Computed values

Q: What does DFT (r2SCAN) give for Ag2HgSiSe3Te (Cm)?
A: The unit cell dimension a is 8.532 Å, the length of lattice vector b is 8.375 Å, the unit-cell parameter c is 7.359 Å, the ρ is 6.188 g/cm³, the ⟨dNN⟩ is 2.462 Å and the β (conventional cell) is 124.4 degrees.

Task: estimate the hybrid DFT (HSE06) result for rhombohedral YCuSTe (No. 166).
Answer: unit cell dimension a 4.409 Å, unit-cell parameter c 33.91 Å, ρ 5.448 g/cm³ and ⟨dNN⟩ 2.658 Å

Task: estimate the hybrid DFT (HSE06) result for orthorhombic LaTaO4.
Answer: unit cell dimension a 3.940 Å, length of lattice vector b 14.80 Å, unit-cell parameter c 5.637 Å, ρ 7.758 g/cm³ and ⟨dNN⟩ 2.019 Å
As measured, it has a = 3.935, b = 14.757, c = 5.633 Å (diffraction, on the paper's own axes).

Task: estimate the DFT (r2SCAN) result for trigonal Pb4Sn2SeTe5 (No. 156).
Answer: unit cell dimension a 4.539 Å, unit-cell parameter c 22.25 Å, ρ 7.460 g/cm³ and ⟨dNN⟩ 3.185 Å

Task: estimate the DFT (PBEsol) result for Sr2MoWO6 (P-1).
Answer: unit cell dimension a 5.596 Å, length of lattice vector b 5.596 Å, unit-cell parameter c 5.597 Å, ρ 7.372 g/cm³ and ⟨dNN⟩ 2.125 Å

Task: estimate the DFT (r2SCAN) result for CdZnSn2As4 (I-4) (at 4.5 GPa).
Answer: unit cell dimension a 5.861 Å, unit-cell parameter c 11.68 Å, ρ 5.916 g/cm³, ⟨dNN⟩ 2.477 Å, smallest first-neighbour distance of tin 2.569 Å and first-shell Sn bond distance (max.) 2.583 Å

Task: estimate the DFT (r2SCAN) result for hexagonal TaSnSe2 (No. 187).
Answer: unit cell dimension a 3.440 Å, unit-cell parameter c 9.226 Å, ρ 8.037 g/cm³ and ⟨dNN⟩ 2.679 Å

Q: What does DFT (r2SCAN) give for orthorhombic K2PtS2 (No. 71) (+1% isotropic strain within the (010) plane)?
A: The unit cell dimension a is 3.653 Å, the length of lattice vector b is 7.056 Å, the unit-cell parameter c is 9.496 Å, the ρ is 4.578 g/cm³, the ⟨dNN⟩ is 2.737 Å and the smallest first-neighbour distance of potassium is 3.273 Å.
In the lab, K2PtS2 (Immm) shows a = 3.59, b = 7.08, c = 9.37 Å (diffraction, on the paper's own axes).

Q: What does DFT (r2SCAN) give for orthorhombic MgPt5 (No. 65) (uniaxially strained by +0.75% along [100])?
A: The unit cell dimension a is 3.969 Å, the length of lattice vector b is 11.87 Å, the unit-cell parameter c is 3.880 Å, the ρ is 18.16 g/cm³, the ⟨dNN⟩ is 2.746 Å and the smallest first-neighbour distance of platinum is 2.726 Å.

Task: estimate the DFT (r2SCAN) result for tetragonal HfAlC2 (No. 123) (uniaxially strained by -2.4% along [001]).
Answer: unit cell dimension a 3.218 Å, unit-cell parameter c 4.350 Å, ρ 8.459 g/cm³, ⟨dNN⟩ 2.175 Å, smallest first-neighbour distance of carbon 2.175 Å and first-shell C bond distance (max.) 2.276 Å

Q: What does hybrid DFT (HSE06) give for GaAlAsSb (Pmc21) (+1% biaxial strain in the (100) plane)?
A: The unit cell dimension a is 4.156 Å, the length of lattice vector b is 7.295 Å, the unit-cell parameter c is 6.940 Å, the ρ is 4.630 g/cm³, the ⟨dNN⟩ is 2.528 Å and the smallest first-neighbour distance of antimony is 2.643 Å.

Q: What does DFT (r2SCAN) give for rhombohedral PdNiO2 (No. 166) (+1% isotropic strain within the (0001) plane)?
A: The unit cell dimension a is 2.887 Å, the unit-cell parameter c is 17.81 Å, the ρ is 7.636 g/cm³, the ⟨dNN⟩ is 1.946 Å, the smallest first-neighbour distance of nickel is 1.929 Å and the first-shell Ni bond distance (max.) is 1.929 Å.

Task: estimate the DFT (r2SCAN) result for LiO (C2/m) (-3.6% uniaxial strain along [010]).
Answer: unit cell dimension a 5.722 Å, length of lattice vector b 3.352 Å, unit-cell parameter c 3.887 Å, ρ 2.211 g/cm³, ⟨dNN⟩ 1.718 Å and smallest first-neighbour distance of oxygen 1.514 Å
When unstrained LiO (P63/mmc) is measured, the density is 2.297 g/cm³.

Task: estimate the DFT (r2SCAN) result for rhombohedral Cd3Hg2STe4 (No. 160).
Answer: unit cell dimension a 4.551 Å, unit-cell parameter c 55.67 Å, ρ 6.391 g/cm³ and ⟨dNN⟩ 2.755 Å

Q: What does DFT (PBEsol) give for tetragonal CrFe2Si (No. 139) (remark: doubtful: a label or description may not fit the structure that was computed)?
A: The unit cell dimension a is 3.813 Å and the unit-cell parameter c is 5.801 Å.

Q: What does DFT (r2SCAN) give for monoclinic HgMoO4 (No. 15) (-2.4% isotropic strain within the (100) plane) (remark: doubtful: two programs disagree under PBEsol)?
A: The unit cell dimension a is 11.43 Å.
When HgMoO4 (C2/c) is measured, a = 11.282, b = 6.055, c = 5.154 Å (structure determination, on the paper's own axes).